Calculated properties

Li2La2V3O10 (I4/mmm, no. 139) | r2SCAN+U | largest atomic moment 0.74 μB | magnetisation 0.00 T | lead of parallel spins over the best other order -56 meV per magnetic atom
Ba2VMoO6 (I4/mmm, no. 139) | r2SCAN+U | volume 13.0 Å³/atom
BaFe2As2 (I4/mmm, no. 139) | DFT-r2SCAN | volume 21.5 Å³/atom; vs experiment: volume 20.43 Å³/atom (293 K, diffraction)
SrFe2As2 (I4/mmm, no. 139) | r2SCAN+rVV10 | volume 19.6 Å³/atom; vs experiment: volume 19.04 Å³/atom (diffraction)
Tl5Ag9Se6 (P312, no. 149) | DFT-PBE | theoretical band gap 0.00 eV
Ca3Ni7Cu2 (R-3m) | DFT-PBE | volume 14.9 Å³/atom
Ti3Ta5V16 (P-43m, no. 215) | DFT-r2SCAN (remark: the magnetic order is undecided) | net magnetic moment 0.19 μB/atom
GdScSi2 (Pmn2_1, no. 31) | DFT-PBE | volume 20.2 Å³/atom
K2FeSe2 (Ibam, no. 72) | DFT-r2SCAN | formation energy -1.06 eV/atom
Ca2MnSbO6 (P-1, no. 2), double counting: following, kelvin: 600 | PBEsol+DMFT at 600 K | magnetic ions' share of the states at the poorer edge of that gap 59 %
TiMn2Pt3Sb3 (Imm2) | DFT-r2SCAN | largest atomic moment 4.24 μB | magnetisation 0.58 T | size of the spin polarisation at Fermi level 100 % | lead of parallel spins over the best other order 38 meV per magnetic atom
HfMoTe2S2 (P3m1, no. 156) | DFT-PBEsol | net magnetic moment 0.00 μB/atom
CrMnSi (P3m1, no. 156) | DFT-PBEsol | formation energy -0.31 eV/atom
NaAuTe4 (P2/c, no. 13) | r2SCAN+rVV10 | net magnetic moment 0.00 μB/atom
Ag4PbCu2O8 (I4/mmm, no. 139) | DFT-r2SCAN | formation energy -0.46 eV/atom
α-K2Te2 | r2SCAN+rVV10 | formation energy -0.99 eV/atom